Calculated properties

compound; symmetry; system; theory; remark; V/N [Å^3/atom]; lab value
Cu2MgSiS3Se; No. 8; -; PBEsol+U; -; 19; -
Ga2In2BAs5; No. 119; +4.5% strain applied along the [110] axis; PET-OMAD-S (machine-learned potential); -; 23; -
LiBC4As4; No. 215; -; B3LYP; -; 32; -
Al4AgCu3Ta4; No. 10; -; r2SCAN; -; 15; -
TaW3Si8; No. 123; -; r2SCAN; -; 14; -
Pd6Ti2ZrMg3; No. 71; -; r2SCAN; -; 16; -
CuIrMg4; No. 97; -; SevenNet-0 (machine-learned potential); -; 18; -
Sc4P3S; No. 221; -; LDA; -; 17; -
Al3Ga2O8; No. 12; -; r2SCAN; -; 10; -
RbAsH; P-1; -; HSE06; -; 27; -
BiZn2Sr2SbF2; No. 99; -; PET-MAD-S 1.6 (machine-learned potential); -; 22; -
In4Na2I3Cl3; No. 5; -; PBEsol; -; 31; -
Pt5Sr; No. 191; -; CHGNet 0.3.0 (machine-learned potential); -; 19; volume 18.35 Å³/atom (diffraction)
PtHfS2Se2; No. 164; -; BEEF-vdW; -; 25; -
B2 FeCo; No. 221; -; EAM (force field); -; 11; volume 11.66 Å³/atom (diffraction)
ilmenite nickel titanate; -; -0.5% strain applied along the [0001] axis; SevenNet-l3i5 (machine-learned potential); not the ground state; 10; unstrained NiTiO3 (R-3): volume 10.08 Å³/atom (diffraction)
Ga2NiCa; No. 63; -; r2SCAN; -; 18; volume 18.29 Å³/atom (293 K, diffraction)
GeSi7; No. 115; -1.5% strain applied along the [001] axis; PBEsol; -; 20; -
Ir4ZrMg3; No. 229; -; r2SCAN; -; 15; -
MoIr2Al; P4/mmm; -; LDA; -; 14; -
Zn3CdSe2Te2; No. 6; (010) in-plane biaxial strain of -1.2%; HSE06; -; 27; -
SnIn2MgO6; No. 146; +0.5% strain applied along the [1-100] axis; r2SCAN; -; 12; -
rock-salt InAs; Fm-3m; -; HSE06; -; 23; InAs (F-43m): volume 27.79 Å³/atom (diffraction)
Mg3Ga3Si2TaO14; No. 150; -; SevenNet-0 (machine-learned potential); -; 11; -
Zn2La3; No. 139; -; HISS; -; 30; -
HgZn4STe4; R3m; +1% uniaxial strain along [1-100]; PET-MAD-S 1.6 (machine-learned potential); -; 28; -
GaY; No. 63; -; PET-MAD-S 1.6 (machine-learned potential); -; 24; volume 23.79 Å³/atom (diffraction)
NbScMg2O6; No. 146; -; SevenNet-0 (machine-learned potential); -; 11; -
Hg3MgS3Se; No. 160; -; LDA; -; 25; -
InAu5; No. 12; -; PET-OMat-S (machine-learned potential); -; 19; -
AlCuNi; No. 44; -; LDA; -; 11; -
L12 Ni3Ge; -; (111) in-plane biaxial strain of -3%; CHGNet 0.3.0 (machine-learned potential); -; 11; -